Simulation summary

When ZrGa2-type Al₂Ti (under biaxial strain of +1.5% in the (001) plane) is calculated with LDA, the density of states within about 0.2 eV of the Fermi level is 0.453 states/eV per atom, the energy relative to the unstrained cell is 4.591 meV/atom and the mean in-plane stress, positive in tension is 3.311 GPa. When GeS₇Sb₃Sc (P3m1) (-1% [0001] uniaxial strain) is calculated with HSE (remark: doubtful: it includes the strain energy of another functional's geometry), the energy relative to the unstrained cell is 1.548 meV/atom. We ran GGA-PBE on FO₂W (P4/mmm) and found that its density of states within about 0.2 eV of the Fermi level is 0.309 states/eV per atom and its mean Fermi velocity is 6.492 10⁵ m/s. We ran GGA-PBEsol on ordered In₀.₅Al₀.₅Bi (R3̄m) and found that its density of states within about 0.2 eV of the Fermi level is 0.581 states/eV per atom and its mean Fermi velocity is 8.695 10⁵ m/s. We ran HSE06@PBE on BrCsF₂Tl (Imm2) and found that its calculated band gap is 3.34 eV. When ordered Si₀.₅Sn₀.₅ (P3m1) is calculated with GGA-PBE, the lattice constant a is 4.258 Å, the lattice constant c is 10.66 Å, the density is 4.370 g/cm³, the mean distance to the nearest neighbour is 2.588 Å, the shortest distance from Si to its first shell of neighbours is 2.539 Å and the longest distance from Si to its first shell of neighbours is 2.641 Å. When TaWMo2P4 (Pmm2) (+1.6% biaxial strain in the (001) plane, other dimensions held) is calculated with r²SCAN, the density of states within about 0.2 eV of the Fermi level is 0.371 states/eV per atom, the energy relative to the unstrained cell is 13.12 meV/atom and the mean in-plane stress, positive in tension is 8.710 GPa. When a two-dimensional structure of I₃Y is calculated with PW91, the electron affinity is 3.40 eV. When AgZn (Pm-3m) is measured, the volume is 15.72 Å³/atom (diffraction). We ran MACE-MPA-0 (machine-learned potential) on AgZn (R3̄m) and found that its volume is 16.4 Å³ per atom. We ran r²SCAN on Co₃Cu₃Fe₂ (P4mm) and found that its volume is 11.4 Å³ per atom. When Sr2ZrSnO6 (C2/m) (+1.5% biaxial strain in the (001) plane, other dimensions held) is calculated with HSE06@PBE, the calculated smallest direct gap is 5.286 eV. We ran MS2 on AlAsBN (P3m1) and found that its density of states within about 0.2 eV of the Fermi level is 0.098 states/eV per atom.